{"formula": "polar orthorhombic ZrO2", "xc": "HSE06@PBE", "calculated E_gap [eV]": 5.8, "measured": "ZrO2 (P21/c): band gap = 5.5 eV"}
{"formula": "GaAlN2", "sg": "R3m, no. 160", "xc": "LDA", "atomic volume [Å³/atom]": 11}
{"formula": "LaIr3B2", "sg": "P6/mmm, no. 191", "xc": "r2SCAN", "heat of formation [eV/atom]": -0.7}
{"formula": "MgTiO3", "sg": "Pm-3m", "xc": "PBE", "compression modulus [GPa]": 181, "measured": "MgTiO3 (R-3): bulk modulus = 161 GPa (single crystal, high-pressure single-crystal X-ray diffraction)"}
{"formula": "Hg5Se4Te", "sg": "I-4m2, no. 119", "xc": "PET-OMat-S (machine-learned potential)", "Hill-averaged shear modulus GH [GPa]": 14.43, "polycrystalline Young's modulus (Hill) [GPa]": 38.53, "elastic modulus C11 [GPa]": 64.02, "elastic modulus C12 [GPa]": 19.95, "elastic modulus C13 [GPa]": 33.30, "elastic modulus C33 [GPa]": 48.30}
{"formula": "CaTiO3", "sg": "Pm-3m", "case": "on the lattice of SrTiO3", "xc": "PBE", "compression modulus [GPa]": 144, "measured": "unstrained CaTiO3 (Pnma): bulk modulus = 175 GPa (ultrasonic interferometry)"}
{"formula": "Hf5S6Se4", "sg": "P3m1, no. 156", "case": "under biaxial strain of +1% in the (0001) plane", "xc": "PBE+D3(BJ)", "cell length a [Å]": 3.686, "c lattice constant [Å]": 29.27, "volumetric mass density [g/cm^3]": 6.753, "mean NN distance [Å]": 2.591, "minimum first-shell distance around S [Å]": 2.544, "first-shell S bond distance (max.) [Å]": 2.559}
{"formula": "α-GaN", "case": "+2.4% equibiaxial strain in (11-20), other strain components zero", "xc": "PBEsol", "E_strained − E_unstrained [meV per atom]": 17.72, "avg. in-plane stress (+ = tension) [GPa]": 9.902}
{"formula": "PdCd3", "sg": "Pm-3m, no. 221", "xc": "PBE", "remark": "doubtful", "atomic volume [Å³/atom]": 19}
{"formula": "phenacite-type Ge3N4", "case": "+3% equibiaxial strain in (0001), other strain components zero", "xc": "MACE-MPA-0+D3(BJ) (machine-learned potential)", "E_strained − E_unstrained [meV per atom]": 27.52, "avg. in-plane stress (+ = tension) [GPa]": 10.87}
{"formula": "Sn2CGe", "sg": "P3m1, no. 156", "xc": "PBEsol", "volumetric mass density [g/cm^3]": 6.179, "mean NN distance [Å]": 2.315, "cell length a [Å]": 3.879, "c lattice constant [Å]": 6.643, "Sn-site bond distance averaged over the first neighbor shell [Å]": 2.290}
{"formula": "FeWSn2", "sg": "P2_1, no. 4", "case": "+2.4% equibiaxial strain in (010), other strain components zero", "xc": "PBE", "mean NN distance [Å]": 2.696, "minimum first-shell distance around W [Å]": 2.794, "first-shell W bond distance (max.) [Å]": 3.125}
{"formula": "Sn2SSe", "case": "2D slab", "xc": "HSE06@PBE", "E_vac − E_CBM [eV]": 3.1}
{"formula": "KLiNb2O6", "sg": "C2", "case": "+2.4% biaxial strain in the (001) plane", "xc": "r2SCAN", "cell length a [Å]": 5.392, "unit cell dimension b [Å]": 9.854, "c lattice constant [Å]": 5.459, "volumetric mass density [g/cm^3]": 3.756, "mean NN distance [Å]": 2.017, "minimum first-shell distance around Nb [Å]": 1.922}
{"formula": "MnRu2Al", "sg": "I4/mmm, no. 139", "case": "in the unit cell of MnFe2Al", "xc": "LDA", "density of states N(E) averaged over approximately EF ± 0.4 eV [states/eV per atom]": 0.358, "largest local magnetic moment (spin contribution) [μ_B]": 1.949}
{"formula": "antiperovskite Sc3InB", "xc": "PET-OMat-S (machine-learned potential)", "compression modulus [GPa]": 76}
{"formula": "Ru2AlO4", "sg": "Fd-3m, no. 227", "xc": "PBEsol", "heat of formation [eV/atom]": -1.3}
{"formula": "LiCaP", "sg": "P-62m, no. 189", "case": "under biaxial strain of -1% in the (0001) plane", "xc": "AM05", "hole conductivity effective mass (directional harmonic mean) [m_e]": 0.314, "E_strained − E_unstrained [meV per atom]": 1.308, "avg. in-plane stress (+ = tension) [GPa]": -1.088}
{"formula": "2H-SiC", "sg": "P6_3mc, no. 186", "case": "wurtzite input cell", "xc": "PBE+D4", "remark": "doubtful: it includes the strain energy of another functional's geometry", "ΔE relative to P3m1 [meV per atom]": 4.25}
{"formula": "ScF3", "sg": "R-3c, no. 167", "case": "in the unit cell of InF3", "xc": "PBE", "static dielectric constant κ": 9}
{"formula": "PtFeCo", "sg": "I4mm, no. 107", "xc": "r2SCAN", "net magnetic moment μ [μB/atom]": 1.8}
{"formula": "Ti4Si3Ge", "sg": "Cmmm, no. 65", "xc": "PET-OMAD-S (machine-learned potential)", "heat of formation [eV/atom]": -0.6}
{"formula": "VMoSe4", "sg": "P-6m2, no. 187", "case": "in the unit cell of NbMoSe4", "xc": "LDA", "net magnetic moment μ [μB/atom]": 0.1}
{"formula": "LiMnPO4", "sg": "P-42_1m, no. 113", "xc": "revPBE", "remark": "not the ground state", "atomic volume [Å³/atom]": 13, "measured": "LiMnPO4 (Pnma): volume = 10.81 Å³/atom (diffraction)"}
{"formula": "CaF2-type CoSi2", "case": "under biaxial strain of -1% in the (001) plane", "xc": "PBE", "calculated E_gap [eV]": 0.0}
{"formula": "HfVO4", "sg": "R-3m, no. 166", "xc": "SevenNet-0 (machine-learned potential)", "elastic modulus C44 [GPa]": 128.3, "isotropic Poisson ratio (VRH)": 0.354, "longitudinal acoustic velocity (polycrystalline average) [km s⁻¹]": 6.718, "transverse wave speed cT in a polycrystalline solid [km s⁻¹]": 3.189, "Debye temperature from elastic constants [K]": 495.4}
{"formula": "BiAs3SeTe5", "sg": "Cm, no. 8", "case": "in the unit cell of BiSb3SeTe5", "xc": "LDA", "N(EF) [states/eV per atom]": 0.109}
{"formula": "CoNiSb6", "sg": "C2/m", "case": "+1% biaxial strain in the (001) plane", "xc": "PBE", "remark": "doubtful", "density of states N(E) averaged over approximately EF ± 0.4 eV [states/eV per atom]": 0.415}
{"formula": "Ge2SbBiTe5", "sg": "P3m1, no. 156", "xc": "rev-vdW-DF2", "volumetric mass density [g/cm^3]": 6.707, "mean NN distance [Å]": 3.018, "cell length a [Å]": 4.303, "c lattice constant [Å]": 17.20, "average distance from the Bi site to its 6 nearest neighbors [Å]": 3.166}
{"formula": "LuAgS2", "sg": "I4_1/amd, no. 141", "case": "under biaxial strain of +1.6% in the (100) plane", "xc": "PBEsol", "atomic volume [Å³/atom]": 21}
{"formula": "CaH2", "sg": "Fm-3m", "case": "at 4.5 GPa", "xc": "PET-OMat-S+D3(BJ) (machine-learned potential)", "lowest optical phonon frequency at Γ (imaginary shown as negative) [cm⁻¹]": 806.3}
{"formula": "Cu2ZnSnS4", "sg": "P4mm, no. 99", "xc": "LDA", "atomic volume [Å³/atom]": 19, "measured": "Cu2ZnSnS4 (I-4): volume = 20.02 Å³/atom (293 K, diffraction)"}